Simulation summary

PET-OMAD-S (machine-learned potential) predicts that Rb₂NaKH₄ in Cmmm, #65 has a volume per atom of 22.3 Å³ per atom.

DFT (r2SCAN) gives CaTi₂O₅ in C2, #5 a volume per atom of 11.9 Å³ per atom.

hybrid DFT (HSE06) gives In₄GeS₃ in I4/mmm, #139 (+2% [100] uniaxial strain) a volume per atom of 22.3 Å³ per atom.

PET-MAD-S 1.6 (machine-learned potential) gives CdHfF₆ in Fm3̄m, #225 a volume per atom of 18.7 Å³ per atom.

DFT (PBEsol) gives Ti₂Pd in Fmmm, #69 a volume per atom of 15.5 Å³ per atom. Experiment gives Ti2Pd (I4/mmm) a volume of 16.00 Å³/atom (diffraction).

Stillinger-Weber (force field) predicts that Cd₂Hg₃SSe₄ in R3m, #160 has a volume per atom of 27.4 Å³ per atom.

DFT (r2SCAN) predicts that CsYSe₂ in R3m, #160 has a volume per atom of 32.7 Å³ per atom.

r²SCAN+D3(BJ)-ATM+SOC predicts that InGa3P3Sb in P3m1 (-0.8% biaxial strain in the (11-20) plane) has a volume per atom of 23.1 Å³ per atom.

DFT (LDA) predicts that RbKAuP in Ama2, #40 has a volume per atom of 27.3 Å³ per atom.

HSE12s predicts that Na3LiCu4S4 in C2/m has a volume per atom of 17.3 Å³ per atom.

HISS predicts that CsRbK₂I₄ in P2/m, #10 has a volume per atom of 49.7 Å³ per atom.

PET-MAD-S 1.6 (machine-learned potential) gives Rb₂BeCdAs₂ in P4̄m2, #115 a volume per atom of 26.7 Å³ per atom.